{"compound": "O4TiV", "space_group": "Cmmm, orthorhombic", "method": "PBE", "mean density of states in a window of roughly ±0.2 eV centred on E_F [states/eV per atom]": 0.483, "degree of spin polarisation around E_F [%]": 99.61, "max. atomic spin moment m_s [μ_B]": 0.765}
{"compound": "HfN4Nb2Ti", "space_group": "P2/m, monoclinic", "system": "biaxial ε_∥ = -1.5%, (001) plane", "method": "MACE-MPA-0 (machine-learned potential)", "total energy per atom referenced to zero strain [meV atom⁻¹]": 5.541, "average in-plane stress (σ_xx + σ_yy)/2 (tensile > 0) [GPa]": -5.756}
{"compound": "α-lithium metaaluminate", "space_group": "R-3m, rhombohedral", "system": "biaxial ε_∥ = +1.5%, (0001) plane", "experiment": "unstrained LiAlO2 (P41212): volume = 10.52 Å³/atom (diffraction)", "method": "PBEsol+D3(BJ)", "atomic volume [Å³/atom]": 8}
{"compound": "Ge2Sc2Te5", "space_group": "P-3m1, trigonal", "method": "PBEsol0", "calculated E_g (direct) [eV]": 1.697}
{"compound": "Cu3Au-type Ir3Ta", "method": "r2SCAN", "E_form [eV/atom]": -0.7}
{"compound": "AgAuCu2Sn2", "space_group": "I4mm, tetragonal", "system": "at p = 3 GPa", "method": "PBEsol", "relative change in volume ΔV/V_0 [%]": -2.849}
{"compound": "Y2Sc3N5", "space_group": "R-3m", "system": "-1.5% biaxial strain in the (10-10) plane", "method": "SevenNet-l3i5 (machine-learned potential)", "total energy per atom referenced to zero strain [meV atom⁻¹]": 6.956, "average in-plane stress (σ_xx + σ_yy)/2 (tensile > 0) [GPa]": -5.924}
{"compound": "Ba2BiO6Ta", "space_group": "Pmm2, orthorhombic", "method": "SCAN", "remark": "doubtful: it includes the strain energy of another functional's geometry", "E_form [eV/atom]": -2.7}